Computed values

r2SCAN+rVV10 predicts that a C atom (in CH3; bonded to 3 H, and to Ga of the surface) of reacted GaMe3 (split into C2H6Ga (on O) and CH3 (on Ga)) on amorphous InGaZnO4 with 6.9 OH per nm² (coverage 0.86 per nm²) (remark: one small patch, and a learned potential made the glass; the surface is metastable, as it has a lower form; other products may be lower) has a bond length C-H of 1.09 Å, a bond length C-Ga (to the surface) of 1.95 Å and a height above the adsorbate-free surface's top heavy atom of 0.9 Å.
HSE predicts that Zn replacing Si in 3C-silicon carbide in F-43m (remark: a charge may not be stable) has an emission width at 300 K (hole capture at charge -2) of 0.36 eV.
HSE06 on r2SCAN geometries gives an In atom (neighbours O at 2.07, 2.18, 2.19, 2.29 and 2.47 Å; H at 1.83 Å; nearest metal Zn at 2.86 Å; 1.83 Å from the defect) at interstitial H (charge -1; as H on metal; nearest metals In at 1.8 Å, Zn at 1.9 Å, In at 2.3 Å, Ga at 2.5 Å and Zn at 3.4 Å) in amorphous 5:1:3 indium-gallium-zinc oxide (remark: such values missed their lab check, which had only other elements; a learned potential made the glass; usually not the lowest form at this charge) a quadrupole coupling C_Q of ¹¹⁵In of -304 MHz and a field-gradient asymmetry η of 0.02.
ωB97M-V//ωB97X-D3(BJ) predicts that gaseous MoCpF2 (name: (cyclopentadienyl)difluoromolybdenum) (remark: a ground state's spin is unsure) has a Mo 4d share of the orbital emptied by vertical ionization of 72 %, a F 2p share of the orbital emptied by vertical ionization of 18 %, a C 2p share of the orbital emptied by vertical ionization of 5 %, a share of the orbital emptied by vertical ionization that lies outside the free atoms' occupied shells of 4 % and a root-mean-square radius of the orbital emptied by vertical ionization of 1.4 Å.
r2SCAN on r2SCAN+rVV10 geometries predicts that the reaction P=O + NH3 → P(NH2)-OH of one molecule with one P=O bond in Si28B6P4O75 glass (a borophosphosilicate with Si, B and P in the atomic proportions 14:3:2) (for the bond that gave the lowest TS in the search) (remark: barely checked against measurements; the glass is a bond-switching model; probably about 0.2 eV too low, to judge by coupled cluster on molecules) has an activation barrier (from the molecule's lowest state beside the bond) of 1.51 eV.
PBEsol on r2SCAN+rVV10 geometries predicts that a free-standing α-Ga2O3(01-12) thin film (corundum, R-3c, 8 cation layers) (orientation given for a 5.0 × 5.0 × 13.4 Å bulk cell, each surface carrying 1 adsorbed H2O per 27 Å²) (remark: not checked against measurements) has an energy relative to the bulk β (C2/m) phase and free H2O at 0 K of 142.7 meV per cation and an energy of the crystal that it was cut from relative to the bulk β (C2/m) phase of 24.7 meV per cation.
harmonic transition-state theory on RPBE//rev-vdW-DF2 predicts that the dissociation of adsorbed C2H6 into 2 adsorbed CH3 on Ru/Si-terminated CsCl-type RuSi(110) has a log10 of the backward rate constant in s⁻¹ (300 °C, per site at unit coverages) of -5.7 and a log10 of the reaction probability per collision from the gas (300 °C) of -30.3.
r2SCAN molecular dynamics predicts that one impact of a neutral 14 eV Ar atom on C(0001) (graphite) (angle to normal: 60°, impact parameters: 1.62 Å and 0.99 Å (two top-layer C atoms), slab temperature: 0 K, depth origin: topmost host atom, positive downward) (remark: one trajectory, not a mean) has a distance from the projectile to its nearest atom (at 1.3 fs) of 3.46 Å, a distance from the projectile to its nearest atom (at 9.2 fs) of 3.14 Å, a distance from the projectile to its nearest atom (at 17.1 fs) of 2.94 Å, a distance from the projectile to its nearest atom (at 25.1 fs) of 2.63 Å, a distance from the projectile to its nearest atom (at 33.3 fs) of 2.28 Å and a distance from the projectile to its nearest atom (at 42 fs) of 2.22 Å.
ωB97M-V//ωB97X-D3(BJ) predicts that the gas-phase dissociation B(SiMe3)Cl2⁺ → B(SiMe3)Cl + Cl⁺ (remark: not checked against measurements) has a dissociation energy at 0 K of 9.35 eV.
LDA gives Ti-site co-substituted CaTiO3 perovskite (1 Mg + 2 Ta, 8-f.u. cell) (lowest-energy configuration found, zero stress, space group P1, pseudocubic axes a ≤ b ≤ c, single-domain response at 0 K and constant strain) (remark: the same calculation in r2SCAN+rVV10 missed its lab check; the cell is polar, so this may be a frozen ferroelectric's response; r2SCAN+rVV10 overestimates undoped CaTiO3's permittivity) a mean static permittivity of 116, a static permittivity along a of 133, a static permittivity along b of 164 and a static permittivity along c of 52.4.
BEEF-vdW on rev-vdW-DF2 geometries predicts that an ordered monolayer of the sulfonic acid C10H5F17O3S (R-SO3H → RSO3* + H*, R = 1H,1H,2H,2H-perfluorodecyl, H* on a surface anion) on bare m-HfO2(-111) surface (remark: this kind of calculation missed its lab check) has a packing density with the lowest energy per molecule (out of 2.29 and 3.44) of 2.29 molecules/nm².
ωB97X-D3(BJ) gives gaseous n-C3F7OCF=CF2⁺ (doublet, cation of: perfluoro(propyl vinyl ether)) a least positive Hirshfeld charge on one F atom of -0.06 e, a most positive Hirshfeld charge on one F atom of 0.06 e, a least positive Hirshfeld charge on one C atom of 0.14 e, a most positive Hirshfeld charge on one C atom of 0.30 e, a Hirshfeld charge on the O atom of -0.06 e and a lowest Hirshfeld spin population on one F atom of 0.00.
scalar-relativistic MP2 gives an isolated pair of neutral I and Au atoms (lowest electronic state found, relative to the separate atoms) (remark: not checked against measurements) an interaction energy (1 Å apart) of 351.7 eV, an interaction energy (1.1 Å apart) of 223.1 eV, an interaction energy (1.2 Å apart) of 141.6 eV, an interaction energy (1.3 Å apart) of 90.02 eV, an interaction energy (1.4 Å apart) of 57.06 eV and an interaction energy (1.5 Å apart) of 35.79 eV.
scalar-relativistic LDA gives an isolated neutral Sb–Pb atom pair (lowest-lying state found, measured from the free-atom dissociation limit) (remark: not checked against measurements; lacks spin-orbit coupling, which matters here) an interaction energy (2 Å apart) of 1.434 eV, an interaction energy (2.2 Å apart) of -1.723 eV and an interaction energy (2.4 Å apart) of -2.875 eV.
HSE06 (partly with r2SCAN force constants) + T-matrix gives Ge replacing Al in sapphire (alumina) (q = -1) (remark: not checked against measurements; the defect's scattering is probably a little low; a weak resonance can come from the cell's size) a resonant phonon-scattering frequency of 4.0 THz.
r2SCAN ΔSCF on r2SCAN+rVV10 geometries predicts that a C atom (bonded to 3 H and Si; one of 2 alike) of intact adsorbed SiMe2(NMe2)2 on pristine Rh(111) (adsorbed at a surface density of 1.01 × 10¹⁴ per cm²) (remark: its lab check passed, but had no case like this; the hole is probably overscreened in this small cell) has a core-level C 1s binding energy (from the Fermi level, calibrated to one measured line) of 284.49 eV.
HSE06 on r2SCAN geometries gives an O atom (bonded to 3 In and 1 Zn; to 3 In without the defect; 3.74 Å from the defect) at an O vacancy holding two H (charge 0; as two H on metals; the missing O was bonded to 1 In, 1 Ga and 2 Zn; nearest metals In at 1.9 Å, Ga at 2.0 Å, Zn at 2.1 Å, Zn at 2.2 Å and Zn at 3.6 Å) in amorphous In-Ga-Zn oxide (In:Ga:Zn = 2:1:1) (remark: such values missed their lab check; a learned potential made the glass) a quadrupole coupling C_Q of ¹⁷O of 4.32 MHz.
rev-vdW-DF2 gives beta-Si3N4 in P63/m (remark: has imaginary modes) a volume of 10.5 Å³/atom. Experiment gives Si3N4 (P63/m) a volume of 10.39 Å³/atom (200 K, diffraction).
r2SCAN+rVV10 gives the reaction Te (adatom) + As (top layer) → Te (top layer) + As (adatom) (an adatom's exchange into the top layer) on clean AlAs (110) (1.36 nm² supercell) (remark: not checked against measurements) a reaction energy of 0.03 eV.
r²SCAN predicts that a Ga atom (bonded to 5 O; 3.62 Å from the defect) at an O vacancy (charge +2; the missing O was bonded to 3 In; nearest metals In at 2.6 Å, In at 2.6 Å, In at 2.7 Å, In at 3.1 Å and In at 3.5 Å) in amorphous 3:1:1 indium-gallium-zinc oxide (remark: not checked against measurements; a learned potential made the glass; without the cell's charged background, about 0.2 eV higher per unit of positive charge; with the core hole its sign may differ) has an initial-state Ga 1s binding-energy shift (relative to its element's mean in the defect-free film) of -0.18 eV and an initial-state Ga 1s binding-energy shift (relative to the same atom without the defect) of 0.08 eV.
B3LYP-D4/C-PCM gives Si-Cl bond cleavage in SiH2(SiH3)-Cl (cluster model of halogen-etched Si) by aqueous OH⁻ (with 3 extra water molecules treated explicitly, 1 mol L⁻¹ etchant, direct pathway involving no adduct) (remark: this method missed its lab check; rough, as its top isn't a saddle) a Gibbs energy rise at 25 °C (between the two points that set ωB97M-V's barrier) of 33.6 kJ/mol.
RPBE//rev-vdW-DF2 gives the reaction W(CH3)6(g) + 8/3 Si3H8(g) → WSi2(s) + 6 SiH3CH3(g) + 5/3 H2(g) (remark: this method missed its lab check, putting depositions too far uphill) an electronic reaction energy of -7.33 eV, a reaction free energy with each gas at 1 bar (200 °C) of -9.47 eV, a reaction free energy with each gas at 1 bar (300 °C) of -9.89 eV and a reaction free energy with each gas at 1 bar (400 °C) of -10.30 eV.
PBE0-D3(BJ) predicts that the gas-phase reaction BF3(NCMe) → BF3 + MeCN (NCMe: acetonitrile) has a B-N distance to the leaving ligand in the reactant of 1.757 Å, a total Wiberg-Mayer bond order to the leaving ligand of 0.51, a relaxed force constant of the bond that breaks of 44 N/m, a Bader charge on the leaving ligand in the reactant of 0.08 e and an electronic dissociation energy to unrelaxed fragments of 107 kJ/mol.
RPBE on r2SCAN+rVV10 geometries predicts that the Mo/o-ZrO2/Mo stack in short circuit ((001)-oriented Pca2_1 film, (110)-oriented metal) (abrupt single-domain model, 6 cation planes across the film, bcc Mo lattice-matched to the film by strain, cubic fluorite as the polarization reference) (remark: not checked against measurements; the film is so thin that its interfaces distort its middle) has an out-of-plane electric field in the film (negative if it opposes the polarization) of -0.7 MV/cm.
ωB97X-D3(BJ) predicts that the saddle point for the gas-phase RhCl(PF3)2 + SiH2Cl2 → Rh(SiHCl2)(PF3)2 + HCl silylation reaction (spin multiplicity 1, reaction step 2/2) has a Rh-Cl distance (bond that the reaction breaks) of 2.45 Å, a Rh-Cl Mayer bond order (bond that the reaction breaks) of 0.57, a H-Si distance (bond that the reaction breaks) of 3.48 Å, a H-Si Mayer bond order (bond that the reaction breaks) of 0.00, a Rh-Si distance (bond that the reaction forms) of 2.30 Å and a Rh-Si Mayer bond order (bond that the reaction forms) of 0.97.
ωB97M-V//ωB97X-D3(BJ) predicts that the gas-phase ion-pair formation e⁻ + SnF2(NH2) → SnF2⁻ + NH2⁺ + e⁻ (remark: not checked against measurements) has a thermochemical threshold energy at 0 K of 11.07 eV.
PBE0-D3(BJ)//ωB97X-D3(BJ) predicts that the gas-phase ion-pair formation e⁻ + BMe2(OSiMe3) → BMe2⁺ + OSiMe3⁻ + e⁻ (remark: not checked against measurements) has a thermochemical threshold energy at 0 K of 9.54 eV.
ωB97M-V//ωB97X-D3(BJ) predicts that gaseous HfCpH (name: (cyclopentadienyl)hydridohafnium) (remark: not checked against measurements; a ground state's spin is unsure; spin-contaminated; a structure keeps a stray imaginary mode) has a vertical ionization energy of 6.60 eV, an adiabatic ionization energy of 6.23 eV, a vertical electron affinity of 0.27 eV and an adiabatic electron affinity of 0.30 eV.
r2SCAN+rVV10//rev-vdW-DF2 gives the reaction cyclo[C(CH2CH3)CH2CH2CHCH]* → EtCpH* + H* on Ni/Si-terminated NiSi(010) (axes b < a < c) (EtCpH: 1-ethylcyclopentadiene) (remark: the same calculation in rev-vdW-DF2 missed its lab check) an activation barrier from the adsorbed reactant of 0.44 eV.
r2SCAN ΔSCF on r2SCAN+rVV10 geometries gives a Cl atom (in ClF; bonded to F, and to 2 O of the surface) of reacted ClF3 (split into ClF (on O) and 2 × F (on Zr)) on hydroxylated monoclinic ZrO2(-111), with 4.5 bridging OH per nm² (coverage 0.75 per nm²) (remark: not checked against measurements; other products may be lower) an initial-state part of the Cl 2p3/2 shift (relative to Cl bonded to 3 F in gaseous ClF3) of -2.14 eV.
TASK on r2SCAN geometries gives F-43m 3C-SiC with 1.56% In occupancy of the C site (7.6×10²⁰ cm⁻³) (periodic dopants in the neutral charge state, lattice vectors of the r2SCAN-relaxed undoped host, spin-orbit effects omitted) (remark: not checked against measurements) a shift of the valence band edge on doping (aligned at the host's cores) of -0.116 eV, a spectral weight kept by the valence band edge of 87 %, a share of the valence band edge on In of 0.6 %, a spin splitting of the valence band edge (minority minus majority) of 0.010 eV, a shift of the conduction band edge on doping (aligned at the host's cores) of -0.001 eV and a spectral weight kept by the conduction band edge of 96 %.
HSE predicts that Rh3S2Tl2 in R-3m (crystal structure from r2SCAN) has a mean Fermi velocity of 4.44 ×10⁵ m/s.